| Compound | Symmetry | System | measured | Method | Remark | Result |
|---|---|---|---|---|---|---|
| monoclinic SnPb2S2I2 | No. 12 | - | - | rev-vdW-DF2 | - | volume 33.4 Å³ per atom |
| monoclinic Y4Te3SeS3 | No. 5 | - | - | DFT (LDA) | doubtful | hole effective mass (harmonic mean over directions) 0.466 m_0 |
| tetragonal Ti2FeIr2CuGa2 | No. 115 | - | - | MACE-MPA-0 (machine-learned potential) | - | volume 13.8 Å³ per atom |
| Nb3WS8 | R3m | - | - | PBEsol+SOC | - | density of states within about 0.4 eV of the Fermi energy 0.575 states/eV per atom |
| cubic CaAl2La | No. 225 | - | - | PET-OMAD-S (machine-learned potential) | - | volume 25.2 Å³ per atom |
| tetragonal Cu2MnSiSe4 | No. 121 | - | - | r²SCAN+rVV10 | - | net magnetization 0.62 μB/atom |
| hexagonal ordered GaTe0.5S0.5 | No. 186 | (0001) plane strained biaxially by +2.4% | - | DSH | - | theoretical bandgap 1.66 eV |
| monoclinic Ag2Sb | No. 15 | - | - | HISS | - | theoretical bandgap 0.00 eV |
| orthorhombic AlNbO4 | No. 65 | lattice fixed to that of TiNbO4 | - | DFT-PBEsol | without LO-TO splitting | highest optical phonon frequency at Γ 736 cm⁻¹ |
| orthorhombic Sc3AlSi2 | No. 71 | - | - | optPBE-vdW | - | bulk modulus B_0 91 GPa |
| TaCuNi | P63/mmc | on the lattice of TaIrNi | - | SCAN+rVV10 | - | net magnetization 0.00 μB/atom |
| ZnHfN2 | I-42d | - | - | GLLB-SC | doubtful | hole effective mass (harmonic mean over directions) 1.550 m_0 |
| orthorhombic BaCu3O4 | No. 65 | (010) plane strained biaxially by +3% | BaCu3O4 (Cmmm): a = 5.54, b = 10.97, c = 3.94 Å (diffraction, on the paper's own axes) | DFT (r2SCAN) | - | length of lattice vector a 5.674 Å; b-axis lattice constant 10.82 Å; lattice parameter c 4.072 Å; mass per unit volume 5.209 g/cc; average nearest-neighbour interatomic distance 2.047 Å; minimum first-shell coordination distance d_min of Ba 2.866 Å |
| cubic HfPdAgAl | No. 216 | at a pressure of 10 GPa | - | HISS+SOC | - | volume 16.0 Å³ per atom |
| trigonal BaAg2Te2 | No. 164 | - | - | mBEEF | - | hole effective mass (harmonic mean over directions) 0.247 m_0 |
| anatase TiO2 | - | sheared by +4.5% between the [001] and [100] axes | unstrained TiO2 (anatase, I41/amd): static permittivity 31 (average over directions) | r²SCAN+D3(BJ)-ATM | doubtful: the differences between the cells may be largely numerical noise or rounding | static k value 45.2 |